Q: What does PBEsol give for Rb2NaAs in P6_3/mmc, hexagonal?
A: The atomic volume is 35.1 A^3/atom.

Q: What does EAM (force field) give for TiTa6W in Pm-3, cubic?
A: The atomic volume is 18.4 A^3/atom.

Q: What does r2SCAN give for Ag4In2SbAsSe8 in Cm?
A: The atomic volume is 27.9 A^3/atom.

Task: estimate the PET-OMat-S (machine-learned potential) result for Pt4Pd5Ge4 in I4/m.
Answer: atomic volume 15.7 A^3/atom

Task: estimate the MACE-MPA-0+D3(BJ) (machine-learned potential) result for Sc2InN3 in Pmmn, orthorhombic.
Answer: atomic volume 11.6 A^3/atom

Q: What does r2SCAN give for ordered AgAl0.25In0.75Se2 in C2, monoclinic?
A: The atomic volume is 27.2 A^3/atom.

Task: estimate the PBEsol result for InGa3P3Sb in P3m1.
Answer: atomic volume 23.4 A^3/atom

Task: estimate the PBEsol result for Rb5AgO2S in P4/mmm, tetragonal.
Answer: atomic volume 31.0 A^3/atom

Q: What does PBEsol give for ZrAgInSn in Pmmm, orthorhombic?
A: The atomic volume is 20.4 A^3/atom.

Q: What does PET-MAD-S 1.6+D3(BJ) (machine-learned potential) give for ZrSe2 in R-3m, rhombohedral?
A: The atomic volume is 25.9 A^3/atom.

Q: What does HSE06 give for SrZnO2 in Cmcm, orthorhombic?
A: The atomic volume is 13.8 A^3/atom.
In the lab, SrZnO2 (Pnma) shows a volume of 13.90 Å³/atom (diffraction).

Task: estimate the PBEsol result for Hf2Ti3Ge4 in P21/c.
Answer: atomic volume 16.4 A^3/atom

Q: What does PBEsol give for Fr3RbCuAg3 in Fmmm, orthorhombic?
A: The atomic volume is 39.1 A^3/atom.

Q: What does PBEsol give for Co2Pt2Ni3 in C2/m, monoclinic?
A: The atomic volume is 12.1 A^3/atom.

Task: estimate the SOGGA result for ordered TiMnCoSn0.5Ge0.5 in P-4m2, tetragonal.
Answer: atomic volume 12.6 A^3/atom

Task: estimate the r2SCAN result for Co3Cu in Pmmn, orthorhombic.
Answer: atomic volume 10.9 A^3/atom